Simulation summary

rock-salt InTe, at 4 GPa by AM05 -> calculated E$_g$ 0.00 eV; vs experiment: InTe (I4/mcm) at ambient pressure: band gap 0.22 eV (polycrystal, optical absorption)
AgInPBr (P2/m) by PET-OMAD-S (machine-learned potential) -> E$_f$ -0.18 eV per atom